According to DFT-HSE06, BaSn2S5 (No. 56) has a calculated Eg of 2.65 eV. Measurements on BaSn2S5 (orthorhombic) find a band gap of 2.35 eV (single crystal, approximate value). According to r2SCAN+rVV10, Sr2Si5N8 (Pmn21) has a calculated Eg of 3.68 eV. As measured, it has an optical gap of 4.68 eV (at an unstated temperature, by diffuse reflection, on a powder). According to r2SCAN+D4, NiCO3 (R-3c) has a calculated Eg of 3.05 eV. At the G0W0@r2SCAN level, Zn2P2S6 (No. 12) (structure from r2SCAN with the rVV10 vdW correction) shows a calculated Eg of 3.49 eV. In experiments on it, the band gap is 3.4 eV. At the B3LYP level, antifluorite Na2Se (structure from r2SCAN with the rVV10 vdW correction) shows a calculated Eg of 3.46 eV. According to QSGW with the vertex, Ba2BiInS5 (No. 36) (structure from r2SCAN with the rVV10 vdW correction) has a calculated Eg of 2.77 eV. In the lab, Ba2BiInS5 (Cmc21) shows an optical gap of 1.55 eV (powder, 298 K, diffuse reflectance). At the HSEsol level, rock-salt RbCl shows a calculated Eg of 6.23 eV. In the lab, RbCl (Fm-3m) shows a band gap of 8.2 eV (NaCl type). According to HSE06+D3, RbCu2VS4 (No. 40) has a calculated Eg of 2.14 eV. Experimentally, it has a band gap of 1.45 eV (optical measurement). According to optB86b-vdW, fangite (Tl3AsS4) has a calculated Eg of 1.33 eV. When it is measured, the band gap is 1.8 eV. According to DFT-r2SCAN, rock-salt NaBr has a calculated Eg of 4.98 eV. When it is measured, the band gap is 7.5 eV (rock-salt, approximate). At the PBE0 level, KAg11V4O16 (Pbca) (on the r2SCAN structure) shows a calculated Eg of 2.81 eV. According to B3LYP, delafossite CuFeO2 has a calculated Eg of 2.15 eV. When it is measured, the band gap is 1.15 eV (optical). According to vdW-DF3-opt2, body-centered cubic Ag3PO4 has a calculated Eg of 0.13 eV. According to r2SCAN, corrected for spin-orbit coupling, Bi2I4O13 (P212121) has a calculated Eg of 3.26 eV. According to DFT-HSE06, CsLu7Se11 (No. 64) has a calculated Eg of 2.40 eV. According to HSE06 with spin-orbit coupling, Rb3Ti3O(PO4)3(P2O7) (Pca21) (on the r2SCAN structure) has a calculated Eg of 4.34 eV. Experiment gives it a band gap of 3.54 eV (orthorhombic, UV-Vis diffuse reflectance). At the HSE06+D3 level, KSb5S8 (No. 7) shows a calculated Eg of 2.08 eV. When it is measured, the optical gap is 1.82 eV (crystalline). At the DFT-HSE06 level, CsCeCdSe3 (No. 63) (structure from r2SCAN with the rVV10 vdW correction) shows a calculated Eg of 3.11 eV. Experiment gives it a band gap of 2.4 eV (orthorhombic). According to HSEsol, Cu3PS4 (Pmn21) has a calculated Eg of 2.40 eV. At the r2SCANh level, Nd3Ga3Ge2O10S3 (No. 190) (using the r²SCAN-relaxed structure) (remark: 4f levels left out) shows a calculated Eg of 4.52 eV. According to QSGW, RbPb2Br5 (I4/mcm) (on the r2SCAN+rVV10 structure) has a calculated Eg of 5.64 eV. Measurements on it find an optical gap of 3.51 eV (tetragonal layered, powder, optical absorption spectroscopy). According to vdW-DF3-opt2, In2Te3 (No. 44) has a calculated Eg of 0.00 eV. As measured, In2Te3 (α, F-43m) has a band gap of 1.1 eV (298 K). At the r2SCANh level, Na3VB6O13 (No. 19) (using the r²SCAN-relaxed structure) shows a calculated Eg of 4.78 eV. According to HSEsol, monoclinic LiBO2 has a calculated Eg of 7.37 eV. Experiment gives it an optical gap of 7.56 eV (vacuum-UV transmission cutoff).